Formula; Symmetry; System; experimental value; Functional; Remark; Result
(110)-oriented tetragonal VAu₄ surface; No. 87; 9.1 Å thick film; -; DFT-PBEsol; -; E_surf 1.43 J m⁻²
Cd2Zn2PbGeO8; Pmm2; -; -; DFT-r2SCAN; -; atomic volume 12.6 Å3/atom
Pt3TeS2Se3; -; sheet; -; DFT-PBEsol; -; formation energy -0.36 eV atom⁻¹
orthorhombic SnSiO₄; No. 65; -; -; DFT-PBEsol; -; computed E_gap 1.73 eV
Y3Ru; Pnma; -; -; PET-OMat-S (machine-learned potential); -; atomic volume 26.8 Å3/atom
tetragonal GeSi₅N₈; No. 82; Ce substitutional on Si (site 2 of 2), substitution level 1/10; -; DFT-HSE06; -; "computed widest gap in the density of states around EF 2.482 eV; computed highest occupied to lowest unoccupied eigenvalue gap 2.482 eV"
BiSbTe3; R3m; sheet, 2 layers; -; PBE+D3(BJ); doubtful; EA 4.39 eV
In2GaAs3; I-4m2; -; -; LAK; -; computed lowest direct band-gap energy E_dir 0.885 eV
trigonal Ga₃AlAsSb₃; No. 156; -; -; DFT-PBE; -; "cell length a 4.305 Å; c lattice constant 14.19 Å"
TiPdGe; P-62m; -; -; DFT-PBEsol; -; density of states N(E) averaged over approximately EF ± 0.4 eV 0.642 states/eV per atom
matlockite-type BaFI; No. 129; -; volume = 28.74 Å³/atom (diffraction); DFT-PBEsol; -; atomic volume 28.0 Å3/atom
InAlO3; R3m; -; -; HSE06@PBE; -; "computed widest gap in the density of states around EF 3.750 eV; computed highest occupied to lowest unoccupied eigenvalue gap 3.750 eV"